Computed values

Crystal & Symmetry & System & lab value & Method & Result \\
\hline
SnGeS$_{2}$Se$_{2}$ & Cm & - & - & r²SCAN & calculated E$_{g}$ 0.70 eV \\
Fe$_{2}$S$_{2}$ClI & Pmm2 & - & - & rev-vdW-DF2 & ΔH$_{f}$ -0.52 eV/atom \\
ZnHg$_{2}$Mg$_{2}$Se$_{5}$ & Imm2 & - & - & PET-MAD-S 1.6 (machine-learned potential) & cell volume per atom 26.9 Å^3/atom \\
PtSn4-type Sn$_{4}$Ir & - & [001] axis strained uniaxially by +2% & unstrained Sn4Ir (I41/acd): volume = 22.66 Å³/atom (diffraction) & PET-OMat-S (machine-learned potential) & cell volume per atom 23.9 Å^3/atom \\